DFT results

formula & space group & system & method & result & lab value \\
\hline
MoSeTe & - & sheet & DFT-r2SCAN & lattice parameter a 3.382 Å; b 6.136 Å; thickness between the outermost atoms 3.902 Å & - \\
Sn$_{5}$Ba & P6/mmm, #191 & germanium on the tin site (4-fold site), 3.33% Ge & DFT-PBEsol & lattice parameter a 5.343 Å; c-axis lattice parameter 7.010 Å; average distance from the dopant site to its 4 nearest neighbors 2.931 Å; relative change in mean atomic volume -0.810 % & - \\
Ge$_{3}$Bi$_{2}$Te$_{6}$ & Cm, #8 & indium on the germanium site (site 2 of 3), 1 in 9 & rVV10 & lattice parameter a 7.540 Å; b 4.351 Å; c-axis lattice parameter 22.05 Å; average distance from the dopant site to its 3 nearest neighbors 3.025 Å; relative change in mean atomic volume 0.828 % & - \\
ordered Mg$_{0.75}$Zn$_{0.25}$F$_{2}$ & Pmmm, #47 & silver on the magnesium site (site 3 of 3), 1 in 9 & DFT-PBE & lattice parameter a 3.175 Å; b 6.705 Å; c-axis lattice parameter 6.702 Å; average distance from the dopant site to its 6 nearest neighbors 2.215 Å; relative change in mean atomic volume 2.699 % & - \\
cubic La2O3 & Ia-3 & Sc substituting for La (site 2 of 2), 1 in 16 & DFT-r2SCAN & lattice parameter a 11.27 Å; average distance from the dopant site to its 6 nearest neighbors 2.212 Å; relative change in mean atomic volume -2.432 % & - \\
TeSe$_{5}$ & P1, #1 & bromine on the selenium site (site 5 of 5), 10% Br & DFT-PBEsol & lattice parameter a 4.128 Å; b 6.586 Å; c-axis lattice parameter 6.776 Å; average distance from the dopant site to its 2 nearest neighbors 2.914 Å; relative change in mean atomic volume 2.234 % & - \\
CuAu-ordered In$_{0.5}$Ga$_{0.5}$P & - & cadmium on the indium site, 1 in 8 & DFT-PBE & lattice parameter a 4.029 Å; c-axis lattice parameter 5.785 Å; average distance from the dopant site to its 4 nearest neighbors 2.547 Å; relative change in mean atomic volume -0.251 % & - \\
ZrTaNb2N4 & P3m1 & Sb substituting for Nb (site 1 of 2), under -2.4% of biaxial strain in the (0001) plane, 1 in 8 & DFT (LDA) & lattice parameter a 2.909 Å; c-axis lattice parameter 11.28 Å; average distance from the dopant site to its 6 nearest neighbors 2.324 Å; relative change in mean atomic volume 1.296 % & - \\
ordered WS$_{0.75}$Te$_{1.25}$ & Pm, #6 & - & r2SCAN+D3(BJ) & lattice parameter a 6.005 Å; b 3.357 Å; c-axis lattice parameter 14.29 Å; β (conventional cell) 95.06 degrees & - \\
ordered GaAs$_{0.5}$Sb$_{0.5}$ & R3m, #160 & - & DFT-PBEsol & lattice parameter a 4.167 Å; c-axis lattice parameter 40.83 Å & - \\
ordered TiSi$_{0.75}$Ge$_{0.25}$ & P2/m, #10 & tantalum on the titanium site (site 1 of 2), 6.25% Ta & DFT-PBEsol & lattice parameter a 4.302 Å; b 3.610 Å; c-axis lattice parameter 7.542 Å; average distance from the dopant site to its 12 nearest neighbors 2.782 Å; relative change in mean atomic volume 0.388 % & - \\
Li & R-3m & under +2% of biaxial strain in the (111) plane & DFT-PBEsol & lattice parameter a 3.117 Å; c-axis lattice parameter 7.457 Å & - \\
NiAs-type TiAs & P63/mmc & Cr substituting for Ti, under -0.8% of biaxial strain in the (0001) plane, 1 in 18 & DFT-PBEsol & lattice parameter a 3.583 Å; c-axis lattice parameter 6.089 Å; average distance from the dopant site to its 6 nearest neighbors 2.523 Å; relative change in mean atomic volume -0.390 % & - \\
WMoSe2Te2 & P3m1 & Sb substituting for Te (site 2 of 4), 25% Sb & rev-vdW-DF2 & lattice parameter a 3.381 Å; c-axis lattice parameter 27.44 Å; average distance from the dopant site to its 3 nearest neighbors 2.865 Å; relative change in mean atomic volume -1.177 % & - \\
ordered Si$_{2.5}$Ge$_{0.5}$N$_{4}$ & Pm, #6 & - & DFT-r2SCAN & lattice parameter a 7.659 Å; b 2.933 Å; c-axis lattice parameter 7.684 Å & - \\
NiTiGe & Pnma, #62 & - & DFT-PBE & lattice parameter a 6.262 Å; b 3.754 Å; c-axis lattice parameter 7.169 Å; theoretical density 7.062 g cm⁻³; avg. NN distance r$_{NN}$ 2.456 Å; mean Ge–neighbor distance (9 nearest neighbors) 2.540 Å & a = 6.244, b = 3.747, c = 7.147 Å (powder, experimental cell quoted from ICSD 53862, on the paper's own axes), density = 7.11 g/cm³ (NiTiSi type, 293 K, X-ray density, X-ray diffraction) \\
Ni & Fm-3m & Fe substituting for Ni, 1 in 27 & DFT-PBEsol & lattice parameter a 3.467 Å; average distance from the dopant site to its 12 nearest neighbors 2.445 Å; relative change in mean atomic volume 0.267 % & - \\
vacancy-ordered double perovskite Cs$_{2}$TeCl$_{6}$ & - & - & DFT-r2SCAN & lattice parameter a 10.57 Å; theoretical density 3.406 g cm⁻³; avg. NN distance r$_{NN}$ 2.820 Å; closest atom–atom distance 2.558 Å & a = 10.45 Å (J1_1 (K2PtCl6 type)), density = 3.51 g/cm³ (cubic) \\
Nb2W2Mo & Cm & Zr substituting for Nb (8-fold site), 25% Zr & DFT-r2SCAN & lattice parameter a 10.23 Å; b 3.222 Å; c-axis lattice parameter 7.215 Å; average distance from the dopant site to its 8 nearest neighbors 2.847 Å; relative change in mean atomic volume 1.998 % & - \\
Rb$_{3}$As$_{5}$O$_{9}$ & P31m, #157 & - & DFT-r2SCAN & lattice parameter a 8.432 Å; c-axis lattice parameter 5.749 Å & - \\
TaB & Cmcm & - & DFT-PBEsol & lattice parameter a 3.265 Å; b 8.654 Å; c-axis lattice parameter 3.148 Å & a = 3.275, b = 8.66, c = 3.153 Å (on the paper's own axes) \\
TaNbTc2 & - & (110) film, about 9 Å thick & DFT-PBE & lattice parameter a 4.503 Å; b 6.368 Å; avg. NN distance r$_{NN}$ 2.676 Å; thickness between the outermost atoms 6.706 Å & - \\
ZrHfCN & P4/mmm, #123 & titanium on the hafnium site, 1 in 8 & DFT-PBE & lattice parameter a 3.263 Å; c-axis lattice parameter 4.599 Å; average distance from the dopant site to its 6 nearest neighbors 2.301 Å; relative change in mean atomic volume -0.820 % & - \\
In3GaSe3S & Pm & - & PBE+D3(BJ) & lattice parameter a 6.806 Å; b 3.932 Å; c-axis lattice parameter 8.479 Å; theoretical density 5.189 g cm⁻³; avg. NN distance r$_{NN}$ 2.540 Å; β (conventional cell) 105.6 degrees & - \\
CdSe & - & (10-10) film, about 11 Å thick & DFT-PBEsol & lattice parameter a 4.296 Å; b 7.012 Å; avg. NN distance r$_{NN}$ 2.587 Å; thickness between the outermost atoms 9.265 Å & - \\
Ga3P2As & I-4m2 & - & DFT (LDA) & lattice parameter a 3.866 Å; c-axis lattice parameter 16.39 Å & - \\
hexagonal CuS & - & silver on the copper site (3-fold site), 4.17% Ag & DFT-PBEsol & lattice parameter a 3.765 Å; c-axis lattice parameter 16.15 Å; average distance from the dopant site to its 3 nearest neighbors 2.319 Å; relative change in mean atomic volume 1.010 % & - \\
TiMo2 & Fmmm & - & DFT-PBE & lattice parameter a 3.150 Å; b 4.569 Å; c-axis lattice parameter 13.26 Å; theoretical density 8.346 g cm⁻³; avg. NN distance r$_{NN}$ 2.694 Å; closest atom–atom distance 2.675 Å & - \\
ScGa2Al3N6 & Cm & - & DFT-PBEsol & lattice parameter a 11.61 Å; b 3.198 Å; c-axis lattice parameter 7.571 Å & - \\
ReMo$_{2}$WS$_{8}$ & Pm, #6 & - & PBE+D3(BJ) & lattice parameter a 6.271 Å; b 3.139 Å; c-axis lattice parameter 10.83 Å; theoretical density 6.651 g cm⁻³; avg. NN distance r$_{NN}$ 2.398 Å; β (conventional cell) 106.6 degrees & - \\
ordered In$_{0.5}$Al$_{0.5}$P & P3m1, #156 & - & DFT-PBEsol & lattice parameter a 4.001 Å; c-axis lattice parameter 6.580 Å & - \\
ordered Sc$_{0.6}$Al$_{0.4}$N & C2/m, #12 & - & DFT-PBEsol & lattice parameter a 10.09 Å; b 3.048 Å; c-axis lattice parameter 7.494 Å; theoretical density 4.253 g cm⁻³; avg. NN distance r$_{NN}$ 2.114 Å; β (conventional cell) 118.7 degrees & - \\